Computed values

tetragonal Hg₂GeSe₄ (I4̄)
functional: r2SCAN+rVV10
average volume per atom: 26 A^3/atom
expt.: volume = 25.87 Å³/atom (150 K, diffraction)

orthorhombic Ni₃Cu₃In₂ (Pmmm)
functional: r²SCAN
bare conduction-electron plasma energy Ep: 5.15 eV
unscreened plasma energy (minimum over polarisation directions): 4.09 eV
lowest bulk plasmon energy: 13.26 eV
−ε′/ε″ (633 nm): 0.25
total solar absorptance of an opaque surface: 35 %
visible transmittance T_vis at a film thickness of 10 nm: 27 %